When orthorhombic V2C is calculated with r²SCAN, the modulus of rigidity (G) is 125 GPa and the tensile modulus is 324 GPa. We ran r²SCAN on Cs2Co3S4 [Ibam] and found that its formation enthalpy is -0.9 eV atom⁻¹. When Zr2Si [I4/mcm] is calculated with RPBE (remark: −2.26 eV and −2.05 eV on other faces), the energy of adsorption of OH (GGA-RPBE) is -1.867 eV. When the SrCaMnO4 (110) surface [I4mm] is calculated with r²SCAN, the E_surf is 1.1 J/m². Measurements on ZnGa2GeN4 (alloy, P63mc) find a band gap of 3.02 eV. When ZnGa2GeN4 [I-42m] is calculated with r²SCANh, the computed Eg is 2.9 eV. We ran r²SCANh on Ca7GaMo8O32 [P1] (remark: the magnetic order is undecided) and found that its net magnetization is 0.0 μB/atom. We ran r²SCAN+rVV10 on CuCdGaS3 [Cc] and found that its formation enthalpy is -0.7 eV atom⁻¹. When orthorhombic ZnSnN2 [Pna2_1] (temperature: 300, doping: 20) is calculated with scattering in proportion to the density of states in r²SCAN with spin-orbit coupling, the Seebeck coefficient at 300 K and a hole concentration of 10²⁰ cm⁻³ (scattering rate proportional to the DOS) is 116 uV/K. When Y7GaNb8O32 [P1] is calculated with r²SCANh, the volumetric mass density is 5.57 g/cm^3 and the E_compound − E_competing phases is 33 meV/atom. We ran r²SCAN+rVV10 on Rb4CaCl6 [R-3c] and found that its formation enthalpy is -2.5 eV atom⁻¹. We ran r²SCAN on CuAl3As2Se2 [P-4m2] and found that its V/N is 22 Å^3/atom. We ran HSE on Na2ZnS2 [Ibam] and found that its computed smallest direct gap is 3.63 eV.